Computed values

formula, symmetry, case, functional, remark, result, experiment
V5W11, P4/mmm, "neutral W vacancy (site 3 of 4), 32-atom cell, W-rich", HSE06, doubtful: it includes the strain energy of another functional's geometry, defect formation enthalpy ΔHf 4.88 eV, -
α-silver gallium oxide, "R3̄m, #166", "silver-site aluminum, 1 out of 7", LDA, -, theoretical widest DOS gap near the Fermi level EF 0.388 eV; theoretical energy gap between occupied and unoccupied states 0.388 eV, "undoped AgGaO2 (R-3m): optical gap 2.4 eV (powder, optical onset)"
VSe2, -, "I substituting for Se in a sheet, 12.5% I", HLE16, -, theoretical energy gap between occupied and unoccupied states 0.000 eV, -
titanium ditelluride, "P6₃mc, #186", "tellurium-site sulfur (site 1 of 2), 1 out of 16", LDA, -, substitution energy -1.13 eV, -
L10 VIr (101) surface, -, 17.4 Å thick, PBEsol, -, work function 4.60 eV, -
Cd₃Zn₂Se₄Te, "R3m, #160", "neutral zinc vacancy (next to 4 Se), cell size N_atoms = 40", vdW-DF2, "doubtful: the moment doesn't fit the electron count, so bands are partly filled on this k-mesh", theoretical energy gap between occupied and unoccupied states 0.000 eV, -
Ga₂AlP₂Sb, "Fmmm, #69", -, PBEsol, -, atomic volume 18.8 Å3/atom, -
Pd₉Ag₂Sn, "P4/mmm, #123", -, r2SCAN+D3(BJ)-ATM, -, density of states within about 0.4 eV of the Fermi energy 0.779 states/eV per atom, -
Sr₂CoGe₂O₇, "P4̄2₁m, #113", "neutral oxygen vacancy (next to 2 Ge), cell size N_atoms = 48", r2SCAN, -, total spin magnetic moment of the cell 12 Bohr magnetons; maximum local spin moment 2.536 Bohr magnetons, -
In₃GaN₂As₂ (010) surface, "Cm, #8", 9.6 Å thick, HISS, doubtful: it includes the strain energy of another functional's geometry, surface energy γ 0.62 J/m², -
MgNi₂Al (110) surface, "P4/mmm, #123", 8.1 Å thick, HSE06, -, density of states within about 0.2 eV of the Fermi energy 0.433 states/eV per atom, -
Y₆CuBi₂, "P31m, #157", "neutral bismuth self-interstitial, pure-element reservoirs, 27-atom supercell", HSE06, doubtful: it includes the strain energy of another functional's geometry, defect formation enthalpy ΔHf -0.23 eV, -